| formula | symmetry | system | expt. | functional | remark | result |
|---|---|---|---|---|---|---|
| SnSe | No. 63 | -0.5% uniaxial deformation along [100] | unstrained SnSe (orthorhombic, Pnma): hole mass = 0.15 m_e (density-of-states) | optB88-vdW | - | hole mass (harmonic mean over directions) 0.123 m_e |
| Na2FeCdAs2 | P-4m2 | spins ferromagnetic | - | r2SCAN | - | net magnetic moment 0.65 μB/atom |
| IrS2 | Pnma | - | band gap = 0.9 eV (powder, 300 K, optical absorption) | optB88-vdW | - | computed smallest direct gap 0.647 eV |
| Ba2TiTaO6 | No. 123 | -1% isotropic strain within the (001) plane | - | PBEsol | - | volume 13.0 Å³/atom |
| WTi2SnS8 | C2/m | - | - | PET-OMAD-S (machine-learned potential) | - | volume 19.9 Å³/atom |
| In6AsPO8 | No. 195 | - | - | LDA | doubtful: it includes the strain energy of another functional's geometry | formation energy -1.32 eV/atom |
| Au | I4/mmm | - | - | PBE+D3(BJ)+SOC | - | density of states within about 0.2 eV of the Fermi level 0.295 states/eV per atom; mean Fermi velocity 13.17 10⁵ m/s |
| Be12Cr | No. 139 | - | density = 2.437 g/cm³ (X-ray density), a = 7.219, c = 4.168 Å (X-ray diffraction) | PBEsol | - | density 2.525 g/cm³; mean distance to the nearest neighbour 2.134 Å; lattice constant a 7.169 Å; lattice constant c 4.099 Å; mean distance from the Cr site to its 20 nearest neighbours 2.611 Å |